Simulation summary

CuAu-I-type AsGa2Sb, biaxially strained by -1.2% in the (001) plane
functional: LDA
volume: 24.6 Å³/atom

Fe3Mn [P-6m2]
functional: SevenNet-l3i5 (machine-learned potential)
volume: 11.0 Å³/atom

GaN4Pb2Ta [P4mm], at 3 GPa
functional: CHGNet 0.3.0 (machine-learned potential)
volume: 15.2 Å³/atom

SrAg2Si2 [I4/mmm], -2% biaxial strain in the (001) plane
functional: PET-OMAD-S (machine-learned potential)
volume: 19.1 Å³/atom
experiment: unstrained SrAg2Si2 (I4/mmm): volume = 20.11 Å³/atom (diffraction)

Sc3Ni2GeSi2 [Cmcm]
functional: PBE
volume: 16.0 Å³/atom

AlN2Sc [P4/mmm]
functional: PBEsol
volume: 9.9 Å³/atom

antimony telluride [Pnma]
functional: PET-MAD-S 1.6+D3(BJ) (machine-learned potential)
volume: 33.5 Å³/atom
experiment: Sb2Te3 (R-3m): volume = 31.97 Å³/atom (302 K, diffraction)

MoSeTe [P-6m2]
functional: rVV10
volume: 23.8 Å³/atom

γ-silicon nitride
functional: PET-OMAD-S (machine-learned potential)
volume: 8.3 Å³/atom
experiment: Si3N4 (P63/m): volume = 10.39 Å³/atom (150 K, diffraction)

CaF2 [Fm-3m], +0.5% uniaxial strain along [001]
functional: PBE
volume: 14.0 Å³/atom
experiment: unstrained CaF2 (Fm-3m): volume = 13.50 Å³/atom (100 K, diffraction)

wurtzite CdSe [P63mc]
functional: LDA
volume: 27.6 Å³/atom
experiment: volume = 28.05 Å³/atom (diffraction)

4H-carbon
functional: r²SCAN
volume: 5.7 Å³/atom
experiment: C (Fd-3m): volume = 5.67 Å³/atom (313 K, diffraction)

pyrite-type magnesium ditelluride [Pa-3], biaxially strained by +0.75% in the (111) plane
functional: PET-OMat-S+D3(BJ) (machine-learned potential)
volume: 28.6 Å³/atom
experiment: unstrained MgTe2 (Pa-3): volume = 28.89 Å³/atom (diffraction)

GaN4Y3 [P-43m]
functional: PBEsol
volume: 16.1 Å³/atom

AlAs2Ga2Sb [Imm2], +1.5% axial strain in the [100] direction
functional: PET-MAD-S 1.6 (machine-learned potential)
volume: 25.1 Å³/atom

AlGa3N4 [P3m1], +1.6% axial strain in the [0001] direction
functional: GFN1-xTB (tight binding)
volume: 12.9 Å³/atom